DFT results

SrLi2GeS4 (I-42m), bismuth-on-germanium substitution, (001)-oriented, in-plane biaxial strain of +0.8%, 1 of 4 sites doped by DFT (PBE) -> calculated maximum gap around the Fermi energy 1.201 eV, calculated E_gap (HOMO-LUMO) 0.000 eV; vs expt.: undoped SrLi2GeS4 (I-42m): band gap 3.75 eV (powder, optical absorption edge)
AlMoTiC (P-3m1), (11-20) face, 4.5-Å-thick slab by DFT (PBEsol) -> average nearest-neighbor distance ⟨dNN⟩ 2.196 Å, distance between the top and bottom atomic planes of the slab 3.306 Å, shortest interatomic distance 1.997 Å
Nb2C (P-3m1), (10-10) face, 13.6-Å-thick slab by DFT (PBEsol) -> density of electronic states g(E) within roughly 0.2 eV on either side of the Fermi level 0.661 states/eV per atom
α-SnS by HSE06@PBE -> calculated Eg^dir 1.619 eV; vs expt.: smallest direct gap 1.3 eV (orthorhombic)